First-principles data

Formula & Symmetry & System & observed & Theory & Remark & Result \\
\hline
monoclinic CsCu₂VTe₄ & C2 & temperature: 600, bands: hse06, carriers: holes, doping: 19 & - & AMSET without the carriers' screening of phonons (r2SCAN's bands fitted to HSE06's, with spin-orbit coupling) & - & AMSET thermopower at 600 K for 10¹⁹ cm⁻³ hole doping 406 uV/K; AMSET power factor S²σ at optimal hole doping at 600 K 6.8 μW/(cm K²); p-type PF_max (AMSET, best axis, 600 K) 10.5 μW/(cm K²); best-to-worst-axis S²σ ratio at 600 K from AMSET, at the hole concentration that maximises the best-axis S²σ 7.1; figure of merit zT at 600 K and optimal hole doping, using an assumed value of κl 0.32 \\
rhombohedral Ga₂Al₅ & R3̄m & - & - & r2SCAN & - & magnetization M 0.00 Bohr magnetons per atom \\
pilsenite (Bi4Te3) & R-3m & - & - & r2SCAN+D4 & - & magnetization M 0.00 Bohr magnetons per atom \\
monoclinic Sc₃Al₈Ge(001) surface & C2/m & - & - & r2SCAN & - & specific surface energy 1.09 J m-2 \\
rhombohedral Li₄PdGeTe & R3m & - & - & r2SCAN & - & elastic shear modulus 10 GPa; Young modulus 27 GPa \\
orthorhombic GdScS₃ & Pnma & - & - & r2SCAN & - & volumetric mass density 4.60 g/cc; energy above the convex hull of competing phases -3 meV/atom; cohesive energy per atom 5.66 eV per atom \\
LiBa2InTe3 & P3m1 & - & - & HSE06 & - & calculated energy band gap 1.92 eV \\
orthorhombic Pd₄Si & Cmmm & - & - & r2SCAN & - & enthalpy of formation -0.47 eV per atom \\
tetragonal Cu₂In₉N₈(100) surface & I4̄m2 & - & - & r2SCAN & - & work function Φ 4.47 eV \\
tetragonal ordered In₀.₂₅Ga₀.₇₅N & I4̄2m & - & - & r2SCAN & - & magnetization M 0.00 Bohr magnetons per atom \\
monoclinic YBe₂(BO₃)₂(OH) & C2 & - & - & HSE06 with spin-orbit coupling & - & HSE06 direct–fundamental gap difference including SOC 0.00 eV; HSE06 band gap reduction due to spin-orbit coupling 0.00 eV \\
rhombohedral TlMg₂SbO₆ & R3 & - & - & r2SCAN+rVV10 & - & elastic shear modulus 72 GPa; Young modulus 187 GPa \\
rhombohedral ScZr & R3̄m & - & - & r2SCAN+D4 & - & calculated energy band gap 0.00 eV \\
Tm2SnS5 & Imm2 & - & - & HSE06 & - & enthalpy of formation -1.58 eV per atom \\
orthorhombic ordered CdAs₀.₅P₀.₅ & P2₁2₁2₁ & - & - & r2SCAN & - & atomic volume 22.8 Å3/atom \\
chalcopyrite copper aluminum telluride & - & temperature: 300 & thermal conductivity = 5.6 W/(m K) (300 K, less the electrons' part) & r2SCAN & - & c-axis phonon thermal conductivity κph at T = 300 K (Boltzmann transport equation, r²SCAN meta-GGA) 9.71 W/(m·K) \\
MnCrNbO6 & P42nm & - & - & r2SCAN & - & volumetric mass density 5.31 g/cc; energy above the convex hull of competing phases 12 meV/atom; cohesive energy per atom 5.82 eV per atom \\
triclinic FeGeSi₃₀ & P1 & - & - & r2SCAN & - & enthalpy of formation 0.08 eV per atom \\
monoclinic ordered Sn₀.₅Si₀.₅S₂ & C2/m & - & - & r2SCAN+rVV10 & - & enthalpy of formation -0.59 eV per atom \\
tetragonal MoBO₄ & I4₁/amd & temperature: 300 & - & Boltzmann equation in r2SCAN+U & without scattering by spins & κl,avg at T = 300 K from r²SCAN+U 41.1 W/(m·K); r2SCAN+U BTE phonon thermal conductivity κph in the direction of poorest heat conduction at 300 K 33.19 W/(m·K); lattice thermal conductivity anisotropy κ_max/κ_min at 300 K (r2SCAN+U, BTE) 1.72 \\
Hf3CuBe2Ge3 & P-62m & (11-21) surface & - & r2SCAN & - & specific surface energy 1.71 J m-2 \\
rhombohedral silicon arsenide & R3m & - & SiAs (C2/m): density = 3.76 g/cm³ & r2SCAN+rVV10 & - & volumetric mass density 3.75 g/cc; energy above the convex hull of competing phases 15 meV/atom; cohesive energy per atom 4.04 eV per atom \\
AgMg2ScSe4 & Cmmm & - & - & r2SCAN+rVV10 & - & atomic volume 21.1 Å3/atom \\
CuCrO2 & P63/mmc & - & - & r2SCAN+U, quasi-harmonic to first order & - & c-axis thermal expansion coefficient at 300 K (r2SCAN+U) 0.6 ×10⁻⁶ K⁻¹ \\